With HSE06, we obtain for SrPdZrTe3 [P21/m] a computed band gap in the presence of spin-orbit coupling of 0.00 eV.
With r²SCAN, we obtain for PaIrPd2 [P4/mmm] a ρλ figure of merit along the worst transport axis of 141 ×10⁻¹⁶ Ω m².
Calculations on K3Pa2NpSe6 [C2/m] with r²SCAN+rVV10 yield a closest Pa–Se contact distance of 2.91 Å, a closest Np–Se contact distance of 2.95 Å and a closest K–Se contact distance of 3.23 Å.
Calculations on BaTiGeO5 [C2/c] with r²SCAN (remark: elastically unstable) yield an elastic constant C46 of 17.1 GPa.
Calculations on Li2B3O4F3 [P212121] with r²SCAN yield an incompressibility of 34 GPa.
With r²SCAN, we obtain for Rh5Ir2Zn [I4/mmm] an incompressibility of 270 GPa.
Calculations on Ce3EuO4Br4 [P4mm] with r²SCAN+rVV10 yield a mean Bader atomic volume of cerium of 18.1 Å³, a mean Bader atomic volume of europium of 17.2 Å³, a mean Bader atomic volume of oxygen of 12.4 Å³ and a mean Bader atomic volume of bromine of 30.8 Å³.
With r²SCAN, we obtain for NbMn4Sn [F-43m] a logarithmic derivative of the magnetic moment with respect to volume of 2.10 and a bulk modulus B of 84.5 GPa.
With r²SCAN, we obtain for Sr2YbTaO6 [P21/c] a m*_DOS (electrons) of 22 m_e, a NC (300 K) of 2.5e+21 per cm³, a gap to the next-higher conduction band in the same spin channel of 0.00 eV, a valence-band hole effective mass of 17 m_e, a hole density-of-states effective mass of 11 m_e and a VB effective density of states at 300 K of 9e+20 per cm³.
With r²SCAN+rVV10 shifted to the HSE06 gap, we obtain for Cs2SrSn2Se4 [C2/m] a long-wavelength refractive index of 2.66, an electronic dielectric constant of 7.06, a RI at 589 nm of 3.49, a birefringence Δn at long wavelengths of 0.509, a double refraction for 589 nm light of 2.420 and an E_onset (direct absorption, α = 1/μm) of 1.41 eV.
With r²SCAN+rVV10, we obtain for NH4InI4 [I41/a] an occupation n_2p per N atom of 4.2, a N 2p-band center vs. VBM (occupied states) of -8.82 eV, an occupation n_1s per H atom of 0.5, a H 1s-band center vs. VBM (occupied states) of -8.82 eV, an occupation n_5s per In atom of 1.0 and an In 5s-band center vs. VBM (occupied states) of -5.69 eV.
With HSE06, we obtain for Li5RuO6 [C2/m] a largest magnitude of the magnetisation integrated over one Ru-centred atomic sphere of 0.53 μ_B.
With r²SCAN, we obtain for beta-Ti3Au an atomic volume of 16.4 Å³ per atom. As measured, it has a volume of 16.54 Å³/atom (diffraction).
Calculations on Ca3AlP3 [P-1] with HSE06 yield a computed minimum vertical gap between the valence and conduction bands of 2.55 eV and a computed band gap in the presence of spin-orbit coupling of 2.34 eV.
With r²SCAN, we obtain for HfZrAgAu [P4mm] a DOS at the Fermi level (SOC included) of 0.52 per eV per atom.
Calculations on BiNiTe [P3m1] with r²SCAN+rVV10 yield an ε′(633 nm) of -0.90 and an ε2 at 633 nm of 25.
Calculations on Y8CuSe4S3 [R-3m] with r²SCAN yield an ε″ (interband, 3 eV) of 3.4 and an ε″ (interband, 5 eV) of 5.4.
With r²SCAN+rVV10, we obtain for NaAg2SbBr8 [P2/m] a DOS at the Fermi level (SOC included) of 0.51 per eV per atom.
Calculations on V2ReSi [Ama2] with r²SCAN yield a bare conduction-electron plasma energy Ep of 4.19 eV, an energy of the lowest plasmon mode of 22.38 eV, a solar absorptance αs (opaque) of 39 %, a luminous transmittance of a 10 nm thick film of 13 %, an energy width ΔE of the hyperbolic window of 0.00 eV and an absorptive part ε2 of the interband dielectric function averaged from 800 to 2500 nm of 40.
With HSE06, we obtain for NH4Cu(HSeO3)2Cl [Pnma] a largest magnitude of the magnetisation integrated over one Cu-centred atomic sphere of 0.76 μ_B.
With r²SCAN, we obtain for TbCd3 [P63/mmc] an absorption cross section per particle volume (C_abs/V) for a small sphere immersed in water, 400 to 700 nm of 22 μm²/μm³ and an absorption cross section per particle volume (C_abs/V) for a small sphere immersed in water, 700 to 1350 nm of 4.6 μm²/μm³.
Calculations on KAsP2O8 [P-3] with r²SCAN yield an avg. Bader charge (K) of 0.91 e, an avg. Bader charge (As) of 3.06 e, an avg. Bader charge (P) of 3.88 e and an avg. Bader charge (O) of -1.47 e.
Calculations on YbPd3B [Pm-3m] with r²SCAN yield an ε′(633 nm) of 6.2 and an ε2 at 633 nm of 18.
With r²SCAN, we obtain for MgZr2Pt9 [P4/mmm] a shear modulus G of 98.4 GPa, a Young's modulus E of 258 GPa, a transverse contraction ratio of 0.31, a density ρ of 17.1 g cm⁻³, a bulk modulus B of 227 GPa and a universal anisotropy factor AU of 0.29.
Calculations on Zr2ZnAl3 [P63/mmc] with r²SCAN yield an ε″ (interband, 0.5 eV) of 49, an ε″ (interband, 0.75 eV) of 41, an ε″ (interband, 1 eV) of 30, an ε″ (interband, 1.25 eV) of 29, an ε″ (interband, 1.5 eV) of 28 and an ε″ (interband, 2 eV) of 23.
Calculations on CsNa2BO3 [Pmmn] with r²SCAN shifted to the HSE06 gap yield an E_onset (direct absorption, α = 1/μm) of 6.15 eV, a computed excess of the optical onset over the energy gap of 0.95 eV, an E_onset (direct absorption, α = 10/μm) of 7.18 eV, a 589 nm absorption coefficient due to k-conserving transitions of 0.00 per μm and a η_max of an ideal 0.5 μm thick solar cell (direct transitions only) of 0.0 %.
With r²SCAN, we obtain for YCuSbO [P4/nmm] an energy width ΔE of the hyperbolic window of 1.49 eV and an absorptive part ε2 of the interband dielectric function averaged from 800 to 2500 nm of 6.0.
Calculations on VMnRuPt [Pmmm] with r²SCAN yield an absolute value of the nuclear quadrupole coupling constant of manganese of 3.44 MHz, a highest NQR transition frequency for Mn of 0.978 MHz, a principal EFG component Vzz at the Ru site of -5.71 ×10²¹ V/m², a ruthenium electric field gradient (EFG) asymmetry parameter of 0.62, an absolute value of the nuclear quadrupole coupling constant of ruthenium of 63.5 MHz and a highest NQR transition frequency for Ru of 17.9 MHz.
With r²SCAN+rVV10, we obtain for InGa4Te7 [Pmn21] an atomic volume of 33.3 Å³ per atom.
Calculations on Mn3GeO6 [R3] with r²SCAN+U yield an E_form of -1.99 eV atom⁻¹.
Calculations on Sr2CaAl2As4 [C2/m] with r²SCAN+rVV10 yield an incompressibility of 50 GPa.
With r²SCAN, we obtain for YRu2Zn2C [P4/mmm] a bare conduction-electron plasma energy Ep of 4.16 eV, an unscreened plasma energy (minimum over polarisation directions) of 3.76 eV, an energy of the lowest plasmon mode of 15.11 eV, a solar absorptance αs (opaque) of 46 %, a luminous transmittance of a 10 nm thick film of 26 % and an energy width ΔE of the hyperbolic window of 0.00 eV.